DFT results

r²SCAN run on Ag1 In1 Te2 (I4̄2d) finished: volume = 34.1 Å^3/atom [measured: volume 33.02 Å³/atom (diffraction)]
r²SCAN run on O2 Si1(001) surface (P2₁/c), 4.1 Å thick finished: average distance from each atom to its closest neighbor = 1.626 angstrom, geometric slab thickness excluding atomic radii = 2.341 angstrom, shortest interatomic distance = 1.607 angstrom
MGGAC run on Cu2 Ge1 Te3 (Cc) finished: DOS within ~0.4 eV of EF = 0.116 states/eV per atom
PBEsol+D3(BJ) run on Cd1 S6 Zn5 (Cm), neutral missing sulfur atom (site 5 of 6), periodic cell with 24 atoms finished: calculated largest spacing between adjacent energy levels near the Fermi level = 1.499 eV, calculated ε(lowest unoccupied) − ε(highest occupied) = 1.499 eV
r²SCAN run on PrC₃O₆H₃ (R3m), neutral missing oxygen atom (2-fold site), periodic cell with 26 atoms finished: net spin magnetisation per cell = 4 Bohr magnetons, maximum atom-resolved spin moment = 1.857 Bohr magnetons
HSE run on Ag1 O3 Sb1 (C2/m), antimony-site arsenic, substituted fraction x = 1/6 finished: calculated largest spacing between adjacent energy levels near the Fermi level = 1.925 eV, calculated ε(lowest unoccupied) − ε(highest occupied) = 1.925 eV [measured: undoped Ag1 O3 Sb1 (phase not stated): band gap 2.3 eV]
GGA-PBEsol run on Rh3 Ta1(0001) surface (P6₃/mmc), 19.9 Å thick finished: surface formation energy = 2.75 J m-2
MACE-MPA-0 (machine-learned potential) run on La2Cu2O5 (C2/m) finished: Hill-averaged shear modulus GH = 49.13 GPa, modulus of elasticity (Hill average) = 128.9 GPa, polycrystalline Poisson's ratio ν (Hill average) = 0.312, polycrystalline P-wave velocity = 5.367 km s⁻¹, transverse elastic wave velocity in the polycrystal = 2.805 km s⁻¹, Debye temperature from elastic constants = 384.7 K
HSEsol run on TiV5 (Cmmm), (100) surface, 4.3 Å film finished: work function = 4.50 eV
r²SCAN run on IrPtNi4Al6 (P1) finished: a-axis length = 2.913 angstrom, b-axis length = 6.527 angstrom, unit cell dimension c = 8.287 angstrom
optB88-vdW run on La1 N4 Ni1 Zr2 (Cmcm) finished: DOS within ~0.4 eV of EF = 0.390 states/eV per atom
r²SCAN run on CoNiSi2 (P21) finished: DOS within ~0.2 eV of EF = 0.388 states/eV per atom
PET-OMat-S (machine-learned potential) run on Ca3 Mg4 (P6₃/m) finished: volume = 30.3 Å^3/atom
revM06 run on Cd2 Pb3 S8 Sn3 (Pmm2) finished: calculated energy band gap = 1.39 eV
HSE run on TaWGe (P31m), Hf substituting for Ta, 1 in 9 finished: substitution energy E_sub = -0.48 eV
r²SCAN run on Mn5 Nb4 V1(110) surface (P4/mmm), 6.3 Å thick (remark: doubtful) finished: average distance from each atom to its closest neighbor = 2.590 angstrom, geometric slab thickness excluding atomic radii = 4.801 angstrom, shortest interatomic distance = 2.519 angstrom